Simulation summary

We ran HSE06 on tetragonal La2Sc2Si2C in I4/mmm and found that its calculated band gap is 0.0 eV. We ran HSE06 on C7H6CoN4 in C2/c and found that its calculated band gap is 4.1 eV. We ran GW (G₀W₀@r2SCAN) on monoclinic SrMn(AsO4)2 in C2/m and found that its calculated band gap is 3.7 eV. We ran HSE06 on Sr3BiN in Pm-3m and found that its calculated band gap is 0.9 eV. Experiment gives it a band gap of 0.89 eV (powder, diffuse reflectance). We ran HSE06 on cubic Ac2SeO6 in Fm-3m and found that its calculated band gap is 4.7 eV. We ran HSE06 on tetragonal CsTl2NbS4 in I-42m and found that its calculated band gap is 3.2 eV. When rhombohedral Na3AuS2 in R-3c is calculated with GW (G₀W₀@r2SCAN), the calculated band gap is 4.3 eV. We ran r2SCAN+rVV10 on monoclinic C4H7N3O2 in P21/c and found that its calculated band gap is 3.9 eV. When Y2NiRh3 in R-3m is calculated with r2SCAN, the calculated band gap is 0.0 eV. When hexagonal ordered Ba0.25Ca0.75Te in P63/mmc is calculated with HSE06, the calculated band gap is 2.1 eV. When NH4MgBr3 in P63 is calculated with HSE06, the calculated band gap is 5.5 eV. When monoclinic K2PbPuTe4 in P2/m is calculated with r2SCAN+rVV10, the calculated band gap is 0.3 eV.